Computed values

With PW91, we obtain for a sheet of MgCdCl4 an electron affinity of 3.63 eV.

Calculations on a substitutional antimony impurity at the zinc site (Sb_Zn) in Cs2F6MgZn (No. 225) (substituted fraction x = 1/4) with DFT-r2SCAN yield a net spin moment of the cell of 0.998 μB and a largest spin moment on one atom of 0.404 μB.

With PBE+D3, we obtain for gray selenium (Se) a calculated widest gap near the Fermi level of 0.450 eV and a calculated gap between filled and empty levels of 0.450 eV. Experimentally, it has a band gap of 1.79 eV (hexagonal (grey, metallic), 300 K).

Calculations on the (11-20) surface plane of AsBrCd2 (No. 156) (6.7 Å thick layer) with DFT-PBEsol yield an electron affinity of 4.21 eV.

With rSCAN, we obtain for a sheet of HfSeTe (P3m1) (3 layers) a density of states within about 0.2 eV of the Fermi level of 0.144 states/eV per atom.

Calculations on Sb substituting for Pb (site 2 of 2) in Pb4CdSnTe6 (P-3m1) (1 in 12) with DFT-PBE yield a calculated widest gap near the Fermi level of 0.511 eV and a calculated gap between filled and empty levels of 0.000 eV.

Calculations on a substitutional tellurium impurity at the arsenic site (Te_As) in c-boron monoarsenide (6.25% Te substitution) with DFT (LDA) yield a calculated widest gap near the Fermi level of 1.151 eV and a calculated gap between filled and empty levels of 0.000 eV. Experiment gives undoped BAs (zincblende, F-43m) a band gap of 1.82 eV.

With vdW-DF-cx, we obtain for β-quartz GeO2 (P6222) a calculated band gap of 2.97 eV. As measured, GeO2 (rutile, P42/mnm) has a band gap of 4.68 eV (10 K, optical absorption).

Calculations on the (11-20) surface plane of CdMgS5Zn3 (No. 160) (3.9 Å thick layer) with DFT-PBEsol yield a mean distance to the nearest neighbour of 2.278 Å, a distance between the film's outermost nuclei of 2.671 Å and a shortest distance between two atoms of 2.235 Å.

Calculations on a substitutional gold impurity at the mercury site (Au_Hg) (next to 1 S and 3 Se) in HgS2SeZn2 (No. 156) (substituted fraction x = 1/6) with DFT-PBE (remark: doubtful: the moment doesn't fit the electron count, so bands are partly filled on this k-mesh) yield a net spin moment of the cell of 0.556 μB and a largest spin moment on one atom of 0.070 μB.

With r²SCAN+D3(BJ), we obtain for a sheet of WMoVS6 (Cm) (2 layers) a density of states within about 0.2 eV of the Fermi level of 0.372 states/eV per atom.

Calculations on Al2CHf6N (No. 12) with PET-MAD-S 1.6 (machine-learned potential) yield a transverse speed of sound in a polycrystal of 2.840 km/s and an elastic Debye temperature of 364.3 K.

With DFT-r2SCAN, we obtain for the (100) surface of CoNiGeSi (P21) (13.7 Å film) a density of states within about 0.2 eV of the Fermi level of 0.432 states/eV per atom.

Calculations on CoNiSi4 (R-3m) with rev-vdW-DF2 (remark: doubtful: it includes the strain energy of another functional's geometry) yield a formation energy of -0.43 eV/atom.

Calculations on the (001) surface plane of Bi2Li9Sb (No. 71) (7.0 Å thick layer) with DFT-r2SCAN yield a calculated smallest direct gap of 0.861 eV.

Calculations on SnSi3S4Se4 (P1) with DFT-PBEsol yield a density of 3.572 g/cm³, a mean distance to the nearest neighbour of 2.211 Å, a lattice constant a of 6.053 Å, a lattice constant b of 6.130 Å, a lattice constant c of 8.158 Å and a mean distance from Si to its 4 nearest neighbours of 2.215 Å.